Computed values

Formula; Space group; System; Theory; Remark; Maximum zone-center phonon frequency (no LO-TO splitting) [cm-1]; expt.
ZrRu3C; Pm-3m; -; MACE-MPA-0 (machine-learned potential); without LO-TO splitting; 408; -
trigonal Ag1 Al3 Ti2; #156; -; EAM (force field); without LO-TO splitting; 285; -
monoclinic Cd2 Cl1 I5 Mn1; #8; -; rVV10; without LO-TO splitting; 191; -
tetragonal Ag1 Mg2 Pt1; #123; -; LDA; without LO-TO splitting; 300; -
V2ZrS5Te; P3m1; -; rVV10; without LO-TO splitting; 366; -
orthorhombic Ru1 V5; #65; -0.75% biaxial strain in the (100) plane; PBEsol; without LO-TO splitting; 314; -
rhombohedral Al2 Ga2 N5 Sc1; #160; +1% biaxial strain in the (0001) plane, other dimensions held; r2SCAN; without LO-TO splitting; 793; -
orthorhombic B4 N1 P3; #44; +3% biaxial strain in the (010) plane; r²SCAN+rVV10; without LO-TO splitting; 1030; -
LiHfIrSn; F-43m; -; PBEsol; without LO-TO splitting; 386; -
trigonal C4 Hf1 Nb1 Si2; #156; -; PBEsol; without LO-TO splitting; 803; -
tetragonal Cs1 F5 Pb2; #139; +1.6% uniaxial strain along [100], other dimensions held; r2SCAN; without LO-TO splitting; 317; -
rhombohedral Ga (gallium); #166; at 2 GPa; r2SCAN; without LO-TO splitting; 299; Ga (Cmce) at ambient pressure: highest zone-centre phonon = 246 cm⁻¹ (Raman scattering)
orthorhombic Co1 Cu1 Pd8; #65; -; SevenNet-0 (machine-learned potential); without LO-TO splitting; 215; -
rhombohedral Be3 Hg2 S1 Se4; #160; -; PET-OMAD-S (machine-learned potential); without LO-TO splitting; 599; -
orthorhombic C2 Ge6 Pb1 Si7; #44; +0.8% uniaxial strain along [001]; PBEsol; without LO-TO splitting; 621; -
NbRu2Al; Fm-3m; +1.6% uniaxial strain along [001], other dimensions held; PBEsol; without LO-TO splitting; 301; -